* potassium pentafluoromanganate(III) (space group P-1): r2SCAN+U+rVV10 formation energy -2.98 eV per atom
* NbB4N4 (space group P3m1): DFT-PBE formation energy -0.79 eV per atom
* cesium yttrium magnesium telluride (CsYMgTe3) (space group Cmcm): DFT-PBE formation energy -1.26 eV per atom
* cesium thorium chloride (Cs2ThCl6) (space group Fm-3m): r2SCAN+rVV10 formation energy -2.54 eV per atom [measured: Cs2ThCl6 (P-3m1): formation enthalpy = -2128 kJ/mol (298 K, solution calorimetry in hydrochloric acid)]
* barium calcium aluminum fluoride (BaCaAlF7) (space group C2/m): DFT-r2SCAN formation energy -4.12 eV per atom
* CoGeTe (space group P2_1/c): DFT-r2SCAN formation energy -0.13 eV per atom
* manganese iridium germanide (MnIrGe) (space group P-62m): DFT-r2SCAN formation energy -0.41 eV per atom
* hafnium zirconium boride (Hf2ZrB6) (space group P6_3/mmc): DFT-r2SCAN formation energy -1.07 eV per atom